First-principles data

PBE gives Al2GaSbAs2 in I-4m2, no. 119 (under 2 GPa) a lattice parameter a of 4.135 Å, a c of 17.52 Å, a theoretical density of 4.383 g/cm^3, a mean nearest-neighbour distance of 2.507 Å, a shortest center-to-vertex distance in the Sb coordination polyhedron of 2.622 Å and a distance from antimony to the furthest atom in its first coordination sphere of 2.622 Å.
PBE gives chalcostibite CuSbS2 (+1.6% (001) biaxial strain) a lattice parameter a of 6.232 Å, a cell length b of 3.895 Å, a c of 14.29 Å, a theoretical density of 4.777 g/cm^3, a mean nearest-neighbour distance of 2.364 Å and a shortest center-to-vertex distance in the S coordination polyhedron of 2.310 Å. When CuSbS2 (orthorhombic chalcostibite, Pnma) is measured, a = 6.021, b = 3.802, c = 14.501 Å (powder XRD, on the paper's own axes). When unstrained CuSbS2 (chalcostibite, Pnma) is measured, the density is 4.959 g/cm³ (natural mineral, specific gravity).
PBEsol gives a 2D sheet of Bi4SSe5 a lattice parameter a of 4.091 Å, a cell length b of 7.086 Å, a mean nearest-neighbour distance of 2.845 Å and a distance between the outermost atomic planes of 7.025 Å.
PBEsol gives Hf2Zr3TiN6 in Cm a lattice parameter a of 10.53 Å, a cell length b of 3.168 Å, a c of 8.978 Å, a theoretical density of 9.352 g/cm^3, a mean nearest-neighbour distance of 2.210 Å and a β (conventional cell) of 115.3 deg.
r²SCAN predicts that InAlGa2O6 in Cm has a lattice parameter a of 11.38 Å, a theoretical density of 5.613 g/cm^3 and a β (conventional cell) of 108.2 deg.
r²SCAN predicts that RuMo in P-6m2, no. 187 has a lattice parameter a of 2.753 Å, a c of 4.425 Å, a theoretical density of 11.26 g/cm^3, a mean nearest-neighbour distance of 2.724 Å, a shortest center-to-vertex distance in the Ru coordination polyhedron of 2.724 Å and a distance from ruthenium to the furthest atom in its first coordination sphere of 2.753 Å.
PBE+D3(BJ) predicts that ReMo3S4Se4 in P-6m2, no. 187 (+2% (0001) biaxial strain) has a lattice parameter a of 3.293 Å, a c of 24.37 Å, a theoretical density of 6.662 g/cm^3, a mean nearest-neighbour distance of 2.461 Å, a shortest center-to-vertex distance in the S coordination polyhedron of 2.391 Å and a distance from sulfur to the furthest atom in its first coordination sphere of 2.426 Å.
PBEsol gives Ni3Co3Fe2 in P4mm, no. 99 (+1% axial strain in the [001] direction) a lattice parameter a of 3.474 Å, a c of 7.030 Å, a theoretical density of 9.094 g/cm^3, a mean nearest-neighbour distance of 2.454 Å, a shortest center-to-vertex distance in the Fe coordination polyhedron of 2.450 Å and a distance from iron to the furthest atom in its first coordination sphere of 2.491 Å.
PBEsol gives LaBiAl2O6 in I-42m a lattice parameter a of 5.322 Å, a c of 7.629 Å, a theoretical density of 7.651 g/cm^3 and a mean nearest-neighbour distance of 2.020 Å.
PBE gives Pb3MnLa5 in P63/mcm, no. 193 a lattice parameter a of 9.802 Å and a c of 7.017 Å.
PBE gives WNbTa4CN5 in Pm, no. 6 (+2.25% axial strain in the [010] direction) a lattice parameter a of 5.187 Å, a cell length b of 2.979 Å, a c of 9.085 Å, a theoretical density of 12.81 g/cm^3, a mean nearest-neighbour distance of 2.079 Å and a shortest center-to-vertex distance in the W coordination polyhedron of 2.009 Å.
PBEsol predicts that SnTi2Ba3O9 in Cmmm, no. 65 (+0.75% (010) biaxial strain) has a lattice parameter a of 5.735 Å, a cell length b of 17.00 Å, a c of 4.068 Å, a theoretical density of 6.450 g/cm^3, a mean nearest-neighbour distance of 2.153 Å and a shortest center-to-vertex distance in the Ba coordination polyhedron of 2.752 Å.
PBE predicts that MoTiLi2O6 in P4/mmm, no. 123 (under 20 GPa) has a lattice parameter a of 3.739 Å, a c of 7.486 Å, a theoretical density of 4.025 g/cm^3, a mean nearest-neighbour distance of 1.938 Å, a shortest center-to-vertex distance in the Li coordination polyhedron of 2.257 Å and a distance from lithium to the furthest atom in its first coordination sphere of 2.257 Å.
PBE predicts that SnNi2Sc2 in P4/mbm, no. 127 (+1.5% axial strain in the [001] direction) has a lattice parameter a of 7.079 Å, a c of 3.454 Å, a theoretical density of 6.255 g/cm^3, a mean nearest-neighbour distance of 2.627 Å, a shortest center-to-vertex distance in the Sc coordination polyhedron of 2.691 Å and a distance from scandium to the furthest atom in its first coordination sphere of 2.724 Å. Experimentally, unstrained SnNi2Sc2 (P4/mbm) has a = 7.093, c = 3.38 Å (diffraction).
LDA predicts that Zr2CaSrO6 in Imm2, no. 44 (under 10 GPa) has a lattice parameter a of 5.607 Å, a cell length b of 7.830 Å, a c of 5.630 Å, a theoretical density of 5.457 g/cm^3, a mean nearest-neighbour distance of 2.094 Å and a shortest center-to-vertex distance in the O coordination polyhedron of 2.037 Å.
PBE predicts that FeDyAs3 in C2/m, no. 12 has a lattice parameter a of 11.07 Å, a cell length b of 4.230 Å, a c of 8.438 Å and a β (conventional cell) of 108.0 deg.